| Compound | Symmetry | System | Theory | Remark | Result | observed |
|---|---|---|---|---|---|---|
| Cd4GeSiO8 | P3m1 | - | SevenNet-l3i5 (machine-learned potential) | without LO-TO splitting | highest phonon wavenumber at q = 0 (without LO–TO splitting) 864 cm^-1 | - |
| zinc blende GaN | - | under 10 GPa pressure | GGA-PBEsol | - | cell volume per atom 10.8 A^3/atom | GaN (P63mc) at ambient pressure: volume = 11.52 Å³/atom (diffraction) |
| Ni3Cu3Sn2 | Amm2 | +3.6% biaxial strain in the (001) plane | GGA-PBEsol | - | cell volume per atom 13.5 A^3/atom | - |
| Cs2MnFeF8 | P21/c | - | PBE+U | - | E_form -2.90 eV atom⁻¹ | - |
| Fe2Co3Ni3 | P-4m2 | - | GGA-PBEsol | - | net spin moment 1.52 μB per atom | - |
| hexagonal diamond Si | P63/mmc | - | HSE06 | - | theoretical bandgap energy 0.98 eV | band gap = 1.2 eV (4-layer polytype, optical transmission) |
| TiWCN | P3 | - | PET-OMat-S (machine-learned potential) | - | wavenumber of the lowest-lying optical phonon at the Brillouin zone centre (negative if imaginary) 105.5 cm^-1 | - |
| Ba2ZrTiO6 | Amm2 | -1% [100] uniaxial strain | LDA+U | - | theoretical minimum direct band gap 3.349 eV | - |
| NbP | I41md | (001) in-plane biaxial strain of -0.5% | GGA-PBEsol | - | cell volume per atom 15.5 A^3/atom | - |
| BaSnO2 | - | 2D sheet, lattice fixed to that of PbSnO2 | r²SCAN+rVV10 | doubtful | CBM depth below vacuum 3.72 eV | - |
| TaNbP2 | Pmm2 | -3% biaxial strain in the (001) plane | GGA-PBE | doubtful | N(E) within ~0.2 eV of EF 0.127 states/eV per atom | - |
| NbWSe2Te2 | P3m1 | +1.2% [1-100] uniaxial strain | rev-vdW-DF2 | - | unit-cell parameter a 3.517 Å; lattice constant c 13.38 Å; crystallographic density Dx 8.049 g/cm3; avg. NN distance rNN 2.644 Å; min. Te–1NN distance 2.739 Å; distance from Te to its farthest first-shell neighbor 2.804 Å | - |